Computed values

We ran DFT (r2SCAN) on rhombohedral Ga2NAs in R3m (at p = 3 GPa) and found that its cell parameter a is 3.554 Å, its length of lattice vector c is 17.84 Å, its crystallographic density Dx is 5.831 g/cm^3, its ⟨dNN⟩ is 2.076 Å, its distance from arsenic to the closest atom in its first coordination shell is 2.316 Å and its first-shell As bond distance (max.) is 2.417 Å. When rhombohedral AuSiAs in R3m is calculated with PBEsol+D3, the directionally averaged hole effective mass (harmonic mean) is 0.249 m_0. We ran DFT (PBEsol) on VZr3Ti2N6 in P-3m1 and found that its DOS within ~0.4 eV of EF is 0.478 states/eV per atom, its GH is 168.6 GPa, its VRH-averaged elastic modulus E is 421.4 GPa, its C11 is 481.3 GPa, its C12 is 150.7 GPa and its C13 is 197.9 GPa. We ran DFT (PBEsol) on monoclinic ZnHg2TeSSe in P21 and found that its lowest Γ-point phonon frequency excluding acoustic modes (imaginary reported as negative) is 23.96 cm⁻¹. We ran DFT (r2SCAN) on tetragonal AgCuZnSnTe4 in I-4 (keeping the AgCuZnGeTe4 lattice) and found that its ⟨dNN⟩ is 2.591 Å and its mean bond length between the Sn site and its 4 nearest neighbours is 2.775 Å. We ran HISS on V5Mo in C2/m (remark: doubtful: it relaxed to a cell whose proportions differ from the given one's by over 8%) and found that its DOS within ~0.2 eV of EF is 0.711 states/eV per atom. We ran HISS+SOC on cubic MgY3C in Pm-3m and found that its theoretical bandgap energy is 0.00 eV. When delafossite CuInO2 in R-3m is calculated with AM05, the atomic volume is 13.7 Å3/atom. When CuInO2 (R-3m) is measured, the volume is 13.60 Å³/atom (diffraction). When orthorhombic NbIrAgPt in Pmmm is calculated with hybrid DFT (HSE06), the formation energy from the elements is -0.18 eV atom⁻¹. We ran PET-OMat-S (machine-learned potential) on Ruddlesden-Popper Sr2TiO4 in I4/mmm (+3% shear strain between [100] and [001]) and found that its E_strained − E_unstrained is 2.792 meV/atom and its stress in shear is 2.114 GPa. When CsRbHfCl6 in F-43m is calculated with DFT (r2SCAN), the frequency of the highest optical mode at Γ in the computed cell is 329.0 cm⁻¹ and the mixing enthalpy with respect to R-3 Rb2HfCl6 and R-3 Cs2HfCl6 is 2.327 meV/atom. We ran hybrid DFT (HSE06) on rhombohedral Sc2S3 in R-3c (-0.8% (11-20) biaxial strain) and found that its theoretical direct band gap is 2.765 eV. Experimentally, Sc2S3 (Fddd) has an optical gap of 2.53 eV (at an unstated temperature, by diffuse reflectance, on a powder). When monoclinic ordered Zr1.5Ti0.5PSe2 in Pm is calculated with DFT-LDA (remark: doubtful: it includes the strain energy of another functional's geometry), the formation energy from the elements is -1.34 eV atom⁻¹. When monoclinic Mo3S5Te in Cm is calculated with optB86b-vdW (remark: doubtful: it includes the strain energy of another functional's geometry), the formation energy from the elements is -0.91 eV atom⁻¹. We ran hybrid DFT (HSE06) on orthorhombic Ag2InSn3 in Fmm2 and found that its DOS within ~0.4 eV of EF is 0.344 states/eV per atom. We ran PET-OMAD-S (machine-learned potential) on TiNbIn2 in P4/mmm and found that its K0 is 117 GPa.